First-principles data

compound, symmetry, lab value, functional, result
Na2MgMnCl6, "R3, #146", -, HSE, largest absolute integrated magnetization in any Mn atomic sphere 4.50 μB
magnesiochromite (MgCr2O4), -, "ordered moment = 2.2 μB (spinel, for Cr)", HSE, largest absolute integrated magnetization in any Cr atomic sphere 2.47 μB
CuSeO4, C2/c, "CuSeO4 (Pnma): ordered moment = 0.9 μB (for Cu, give or take 0.1, at 7.2 K, by neutron diffraction, on a powder)", HSE, largest absolute integrated magnetization in any Cu atomic sphere 0.76 μB
NbP4O12, "C2/c, #15", -, HSE, largest absolute integrated magnetization in any Nb atomic sphere 0.48 μB
Ti2VO3(PO4), P1, -, HSE, largest absolute integrated magnetization in any V atomic sphere 2.18 μB; largest absolute integrated magnetization in any Ti atomic sphere 0.69 μB
Ba2Ir3SbO12, "C2, #5", -, HSE, largest absolute integrated magnetization in any Ir atomic sphere 0.83 μB; largest absolute integrated magnetization in any O atomic sphere 0.15 μB
Li4RhSiO6, "C2, #5", -, HSE, largest absolute integrated magnetization in any Rh atomic sphere 0.56 μB; largest absolute integrated magnetization in any O atomic sphere 0.11 μB
MgCoCl4·8H2O, "P-1, #2", -, HSE, largest absolute integrated magnetization in any Co atomic sphere 2.59 μB